| formula | symmetry | case | functional | mean atomic volume [Å3/atom] | lab value |
|---|---|---|---|---|---|
| HgB4O7 | Pmn21 | - | HSE | 8 | - |
| Cd7 Mg8 Se12 Te4 Zn1 | P1 | - | HSEsol | 28 | - |
| SrWO4 | P4/nbm | no spin | r²SCAN | 15 | - |
| ScGa3S6 | R3 | - | r²SCAN | 19 | - |
| Ag2 Be1 Se4 Sn1 | I-4 | - | r2SCAN+rVV10 | 24 | - |
| Bi2 Li1 Pd1 | P-3m1 | - | r2SCAN+rVV10 | 23 | - |
| S3 Se1 Sr4 | C2/m | - | r2SCAN+rVV10 | 28 | - |
| Au4 Ca3 Ga4 | Immm | - | r²SCAN | 21 | - |
| MgHgZn2S4 | I-4 | - | r²SCAN | 22 | - |
| Mn1 Ru6 Si5 | Cmmm | - | r²SCAN | 12 | - |
| B1 In1 Ti3 | Pm-3m | no spin | r²SCAN | 16 | - |
| Ce3 Ni2 Sn7 | Cmmm | - | r²SCAN | 24 | volume = 23.71 Å³/atom (diffraction) |
| Au3 Ba1 Si2 | Pnma | - | r²SCAN | 22 | - |
| Ga1 N4 Ti3 | Pm-3m | - | r2SCAN+rVV10 | 10 | - |
| Co2 Si2 U1 | C2/m | - | r²SCAN | 14 | - |
| Gd8Ga7AlO24 | P-1 | - | r²SCAN | 11 | - |
| Sr2InReO6 | P21/c | - | r²SCAN | 13 | - |
| langasite-type Ba3Fe3TaSi2O14 | - | - | r2SCAN+U | 15 | - |
| orthorhombic tricopper germanide | - | - | r²SCAN | 12 | - |
| Sc4SbS3 | R-3m | - | r2SCAN+rVV10 | 19 | - |
| scheelite hafnium germanate | - | - | PBE0 | 10 | volume = 10.34 Å³/atom (diffraction) |
| Ag2 Ge1 Te4 Tl2 | Ibam | - | r²SCAN | 32 | - |
| Cd1 Hg2 S1 Se2 | Cm | - | r2SCAN+rVV10 | 28 | - |
| chalcopyrite CaGeN2 | - | - | r²SCAN | 13 | - |
| Cl4 Mn1 Na1 | C2/c | - | r2SCAN+rVV10 | 23 | - |
| Ba5 O10 Ru2 | P63/mmc | - | r²SCAN | 16 | volume = 16.32 Å³/atom (293 K, diffraction) |
| F2 O1 Sn2 | C2/m | - | r2SCAN+rVV10 | 18 | volume = 18.87 Å³/atom (diffraction) |
| As4 Be8 P12 Si7 Ti1 | P1 | - | HSE | 17 | - |
| Mg3 Se4 Zn1 | Pmn21 | - | r2SCAN+rVV10 | 25 | - |
| Au1 Ho1 In1 | P-62m | - | r²SCAN | 22 | volume = 22.02 Å³/atom (diffraction) |
| Zn3Al2Te6 | P1 | - | r2SCAN+rVV10 | 30 | - |
| Al1 Cd1 S1 Sb1 | P3m1 | - | r²SCAN | 27 | - |